Simulation summary

- ordered Ba2Zr0.5Ti0.5SnO6 (I4/mmm, no. 139): SevenNet-l3i5 (machine-learned potential) volume 14 A^3/atom
- rock-salt AgBr (Fm-3m): SevenNet-0 (machine-learned potential) volume 25 A^3/atom; vs lab value: volume = 24.04 Å³/atom (diffraction)
- YInAl4N6 (Cm, no. 8): PET-OMat-S (machine-learned potential) volume 12 A^3/atom
- PdNiSi2 (Pmn21, no. 31): PET-OMat-S (machine-learned potential) volume 14 A^3/atom
- GaAl5N6 (Cm): DFT (PBE) volume 11 A^3/atom
- ZrSnS4 (P2/m, no. 10): PBE+D3(BJ) volume 22 A^3/atom
- Ti5CN4 (Immm, no. 71): DFT (PBE) volume 10 A^3/atom
- SnGeSb2Te5 (Cm, no. 8): DFT (r2SCAN) volume 33 A^3/atom
- AuAg3 (R-3m): DFT (PBEsol) volume 17 A^3/atom
- ordered In0.5Ga0.5P0.5Sb0.5 (Pm, no. 6): DFT (PBEsol) volume 27 A^3/atom
- Si5C (P3m1): PET-OMAD-S (machine-learned potential) volume 17 A^3/atom
- SrCdSi3 (I4mm): PET-MAD-S 1.6 (machine-learned potential) volume 21 A^3/atom
- ordered Cs0.25Rb1.75O (P-43m, no. 215): MACE-MPA-0 (machine-learned potential) volume 27 A^3/atom
- ordered Cd0.5Zn0.5MoO4 (P2, no. 3): DFT (PBEsol) volume 12 A^3/atom
- Si2CN4 (Aea2, no. 41): PET-OMat-S (machine-learned potential) volume 14 A^3/atom
- NaGaSi2O6 clinopyroxene: DFT (PBEsol) volume 11 A^3/atom; vs lab value: volume = 10.44 Å³/atom (diffraction)